Compound  Symmetry  Case  Theory  Remark  Result  experimental value
VSeCl  C2/m  -  PBEsol  -  density of electronic states g(E) within roughly 0.2 eV on either side of the Fermi level 0.535 states/eV per atom; spin polarisation near the Fermi level -31.20 %; largest local spin magnetic moment μ<sub>spin</sub> 0.466 μB  -
2H-tungsten disulphide  P6<sub>3</sub>/mmc  +2% strain applied along the [11-20] axis  r2SCAN+D3(BJ)  -  mean atomic volume 18.2 A^3/atom  unstrained WS2 (P63/mmc): volume 17.68 Å³/atom (diffraction)
Ca<sub>2</sub>Bi<sub>2</sub>O<sub>7</sub>  P-1  -  r2SCAN  -  mean atomic volume 16.0 A^3/atom  -
zirconium oxide  Pca2<sub>1</sub>  -  SCAN  doubtful: it includes the strain energy of another functional's geometry  relative total energy (P21/c phase taken as zero) 15.29 meV atom⁻¹  -
cubic dimagnesium silicide  -  biaxially strained by +3% in the (110) plane  PBEsol  -  minimum optical phonon frequency ω<sub>min</sub> at the Γ point (imaginary modes negative) 228.9 cm⁻¹  -
Ga5AlNP5  Cm  -  r2SCAN  -  E<sub>f</sub> -0.46 eV per atom  -
Y2HfTi3Ir4  C222  -  PET-OMat-S (machine-learned potential)  -  E<sub>f</sub> -0.83 eV per atom  -
BaSr2Mg2O5  C2/m  -  PBEsol  doubtful  hole effective mass (harmonic mean over directions) 0.916 m_e  -
Mo3PtSe8  R-3  -  PBEsol  -  E<sub>f</sub> -0.25 eV per atom  -
AlB2N3  Cm  at 2.5 GPa  RS-DDH  -  theoretical smallest valence-to-conduction band gap at the same k-point 4.991 eV  -
Sc<sub>3</sub>InO  Pmmm  -  optB88-vdW  doubtful: it includes the strain energy of another functional's geometry  E<sub>f</sub> -1.61 eV per atom  -
WTiSi  Pmmn  on the lattice of WMoSi  r2SCAN  -  electron-phonon coupling parameter 0.584; electron mean free path at 300 K 3.444 nm  -
diindium pentatelluride  I4/m  -  optB88-vdW  -  theoretical smallest valence-to-conduction band gap at the same k-point 1.071 eV  -
VIrPb  F-43m  -  LDA  doubtful  hole effective mass (harmonic mean over directions) 0.934 m_e  -
ZrZnGe<sub>2</sub>  P4/nmm  -  HSE06  -  elastic stiffness c44 79.08 GPa; Voigt-Reuss-Hill Poisson ratio ν<sub>VRH</sub> 0.238; isotropic aggregate V<sub>P</sub> 5.328 km s⁻¹; shear sound speed (polycrystalline) 3.123 km s⁻¹; Θ<sub>D</sub> (elastic) 399.7 K  -
ordered HfSn<sub>0.5</sub>Si<sub>0.5</sub>O<sub>4</sub>  Cmm2  -  LDA+U  -  hole effective mass (harmonic mean over directions) 1.893 m_e  -